First-principles data

crystal	symmetry	system	method	remark	result	observed
AgIO3	R3m	-	evGW0@r2SCAN	-	computed min. direct gap 4.037 eV	AgIO3 (Pca21): band gap 3.4 eV (approximate value)
CaCu	Cmcm, no. 63	-	r2SCAN	-	volume 23.6 Å³ per atom	-
Cs$_{2}$BaSrCl$_{6}$	P4/m, no. 83	-	HSE06	-	enthalpy of formation -2.47 eV per atom	-
brookite (TiO$_{2}$)	-	+0.8% uniaxial strain along [001]	r2SCAN	-	computed min. direct gap 2.744 eV	unstrained TiO2 (brookite, Pbca): band gap 3.1 eV
Rb$_{2}$CN$_{2}$	C2/m, no. 12	-	RS-DDH	-	computed band gap 5.54 eV	-
AuAlSeS	P$\bar{1}$, no. 2	-	PBEsol	-	enthalpy of formation -0.59 eV per atom	-
Ta$_{3}$Al$_{2}$Si$_{4}$	C2, no. 5	-	PET-MAD-S 1.6 (machine-learned potential)	-	volume 14.9 Å³ per atom	-
ScAu$_{5}$	P$\bar{6}$2m, no. 189	-	HISS	-	lowest ω$_{opt}$(Γ) (< 0 if imaginary) 50.67 1/cm	-
fcc Au	-	-0.75% uniaxial strain along [111]	optB86b-vdW	doubtful: the k-mesh, or the interpolation on it, may be too coarse	energy difference ΔE with respect to the unstrained lattice -0.095 meV per atom; σ (uniaxial, tension positive) -0.014 GPa	-
SiGe	Imm2, no. 44	-	r2SCAN	-	computed min. direct gap 1.354 eV	-
matlockite-type BaFBr	-	-	revM06	-	computed band gap 7.66 eV	optical gap 7.6 eV (excitation spectrum threshold)
Cu$_{2}$TeBr$_{6}$	R$\bar{3}$, no. 148	-	optPBE-vdW	-	computed band gap 1.15 eV	-
A15 V$_{3}$Ir	-	-	r2SCAN	-	volume 13.4 Å³ per atom	volume 13.70 Å³/atom (diffraction)
Cu$_{2}$SiS$_{3}$	Cmc2$_{1}$, no. 36	-3% biaxial strain in the (001) plane	SevenNet-l3i5 (machine-learned potential)	without LO-TO splitting	top zone-centre optical mode 541 1/cm	-
LuNi$_{4}$Au	F$\bar{4}$3m, no. 216	-	WC	doubtful: it includes the strain energy of another functional's geometry	enthalpy of formation -0.41 eV per atom	-
Ta$_{3}$W$_{2}$Ru	P4/mmm, no. 123	-	SevenNet-l3i5 (machine-learned potential)	-	C$_{44}$ 58.08 GPa; isotropic Poisson ratio (VRH) 0.407; longitudinal wave velocity of the polycrystalline aggregate 4.217 km s⁻¹; polycrystalline shear wave velocity 1.669 km s⁻¹; Debye temperature (elastic) 220.4 K	-
BiSbAlS$_{4}$Br	Cm, no. 8	-1.6% biaxial strain in the (001) plane	r2SCAN+D3(BJ)	-	a-axis lattice constant 11.86 Å; b 3.667 Å; lattice parameter c 9.543 Å; mass density 5.075 g/cc; mean nearest-neighbour distance 2.539 Å; distance from aluminum to the closest atom in its first coordination shell 2.388 Å	-
Nb6Mn4AgPd	I4/mmm	-	MS0	-	volume 15.1 Å³ per atom	-
Rb$_{2}$LiBi	Cmcm, no. 63	-	MS0	-	volume 41.4 Å³ per atom	-
BaLaPd$_{2}$P$_{2}$	P$\bar{3}$m1, no. 164	-	PBEsol	without LO-TO splitting	top zone-centre optical mode 291 1/cm	-
K$_{3}$OI	Pm$\bar{3}$m, no. 221	-	SevenNet-0 (machine-learned potential)	-	lowest ω$_{opt}$(Γ) (< 0 if imaginary) 64.11 1/cm	-
Ca$_{2}$AuZn$_{3}$	R$\bar{3}$m, no. 166	-	vdW-DF-C09	-	mean density of states in a window of roughly ±0.2 eV centred on E$_{F}$ 0.512 states/eV per atom	-
Na$_{2}$YAgI$_{5}$Br	P1, no. 1	-	HSE06	doubtful: the cell and its end members may not have kept one structure	Na$_{2}$YAgI$_{6}$–Na$_{2}$YAgBr$_{6}$ mixing energy (R3 endmembers as reference) -5.791 meV per atom	-
Al$_{4}$P$_{3}$Sb	P3m1, no. 156	-	r2SCAN	-	mass density 2.968 g/cc; mean nearest-neighbour distance 2.408 Å; a-axis lattice constant 3.981 Å; lattice parameter c 13.15 Å; mean Al-site bond distance (CN = 4) 2.451 Å	-